Computed values

- M'-LuTaO₄ [P2/c], point defect Te_Lu, on 1 of 4 sublattice sites: LDA calculated widest gap near the Fermi level 3.153 eV, calculated gap between filled and empty levels 0.000 eV
- Cd₈S₃Se₃Te₂ [Pm], point defect Hᵢ×, cell size N_atoms = 32: PBEsol+D3 calculated widest gap near the Fermi level 0.485 eV, calculated gap between filled and empty levels 0.000 eV
- Ga₅Al₃P₅As₃ [P1]: HSE06 calculated widest gap near the Fermi level 1.173 eV, calculated gap between filled and empty levels 1.173 eV
- α-SrCN₂ [Pnma], point defect Pb_Sr, on 1 of 8 sublattice sites: DD-r2SCANH calculated widest gap near the Fermi level 5.512 eV, calculated gap between filled and empty levels 5.512 eV
- CrSbSe [P2₁3]: mBJ calculated widest gap near the Fermi level 1.087 eV, calculated gap between filled and empty levels 1.087 eV
- MgGeP₂ [I4̄2d], point defect Sn_P, on 1 of 16 sublattice sites: r2SCAN+rVV10 calculated widest gap near the Fermi level 0.548 eV, calculated gap between filled and empty levels 0.548 eV [observed: undoped MgGeP2 (sphalerite, F-43m): band gap 2.0 eV]
- Sb₂STe₂, 2D slab: HISS+SOC calculated widest gap near the Fermi level 1.431 eV, calculated gap between filled and empty levels 1.431 eV
- GeS₂ [P4₂/nmc]: DD-RSH-CAM calculated widest gap near the Fermi level 2.794 eV, calculated gap between filled and empty levels 2.794 eV [observed: GeS2 (amorphous, glass): optical gap 3.2 eV (approximate)]
- BaRh4O8 [R-3m], S substituting for O (site 1 of 2), 1 in 16: MS-PBEl calculated widest gap near the Fermi level 1.361 eV, calculated gap between filled and empty levels 0.000 eV
- MoO₂ [Fm3̄m], point defect F_O, on 1 of 32 sublattice sites: HSE06 calculated widest gap near the Fermi level 2.342 eV, calculated gap between filled and empty levels 0.000 eV, net spin moment of the cell 31 μB, largest spin moment on one atom 1.790 μB
- Cd₂SSe [Pmm2]: GW (G0W0@HSE06) calculated widest gap near the Fermi level 1.735 eV, calculated gap between filled and empty levels 1.735 eV
- Mg₂Cd₂Zn₄AsTe₇ [Cm], intermediate pair configuration: r2SCAN calculated widest gap near the Fermi level 1.639 eV, calculated gap between filled and empty levels 0.000 eV
- In₄Al₂P₃As₃ [R3]: revTPSS calculated widest gap near the Fermi level 0.777 eV, calculated gap between filled and empty levels 0.777 eV
- KMgCuS₂ [P1̄]: LDA calculated widest gap near the Fermi level 2.413 eV, calculated gap between filled and empty levels 2.413 eV
- Mg₂Cd₂S₃Te [R3m]: LDA calculated widest gap near the Fermi level 0.285 eV, calculated gap between filled and empty levels 0.285 eV
- SnPtS₂Se₂, point defect Vac_Se× (next to 1 Pt and 2 Sn) in a sheet, cell size N_atoms = 36: HISS+SOC calculated widest gap near the Fermi level 2.010 eV, calculated gap between filled and empty levels 2.010 eV
- Si6CGe5 [C222]: HSE06 calculated widest gap near the Fermi level 0.664 eV, calculated gap between filled and empty levels 0.664 eV
- Sr₂AsI [R3̄m]: HSE06 calculated widest gap near the Fermi level 2.206 eV, calculated gap between filled and empty levels 2.206 eV
- Zn₂SiO₅ [Cm], point defect Cu_Zn, on 1 of 8 sublattice sites: DD-RSH-CAM calculated widest gap near the Fermi level 7.019 eV, calculated gap between filled and empty levels 7.019 eV, net spin moment of the cell 1 μB, largest spin moment on one atom 0.918 μB
- K2NiF4-type Ca₂SiO₄: DD-RSH-CAM calculated widest gap near the Fermi level 8.169 eV, calculated gap between filled and empty levels 8.169 eV
- InPS₃Se [P1]: HSE06 calculated widest gap near the Fermi level 3.211 eV, calculated gap between filled and empty levels 3.211 eV
- Zr₃GeO₈ [I4̄2m], point defect Ti_Ge, on 1 of 4 sublattice sites: HSE06 calculated widest gap near the Fermi level 5.415 eV, calculated gap between filled and empty levels 5.415 eV
- wurtzite CdTe [P6₃mc], point defect Ge_Te, dopant: Ge, 12.5%: HSE06 calculated widest gap near the Fermi level 0.920 eV, calculated gap between filled and empty levels 0.000 eV [observed: CdTe (wurtzite, P63mc): band gap 1.53 eV (nanostructure, micro-photoluminescence)]
- SnAl2O4 [Ama2]: HSE06 calculated widest gap near the Fermi level 4.665 eV, calculated gap between filled and empty levels 4.665 eV